Simulation summary

At the DFT-r2SCAN level, orthorhombic WRh5 in Cmmm shows an average volume per atom of 14.0 Å3/atom.
As measured, La2Pd2O5 (P42/m) has a volume of 14.05 Å³/atom (diffraction). According to DFT-r2SCAN, tetragonal La2Pd2O5 in P42/m has an average volume per atom of 14.1 Å3/atom.
According to DFT-r2SCAN, monoclinic Ti32C16N16S in Cm (without spin polarization) has an average volume per atom of 9.9 Å3/atom.
According to r²SCAN+rVV10, Be2GeSiAs4 in I-4 has an average volume per atom of 19.2 Å3/atom.
At the r²SCAN0 level, rhombohedral Zn8InTi7F48 in R-3 shows an average volume per atom of 13.2 Å3/atom.
According to DFT-r2SCAN, orthorhombic La2Cu2Ge3 in Cmcm has an average volume per atom of 20.5 Å3/atom.
When ScIr3B (Pm-3m) is measured, the volume is 12.79 Å³/atom (diffraction). At the r²SCAN+rVV10 level, cubic ScIr3B in Pm-3m shows an average volume per atom of 13.8 Å3/atom.
According to rev-vdW-DF2, rhombohedral CaSn2I6 in R-3m has an average volume per atom of 40.7 Å3/atom.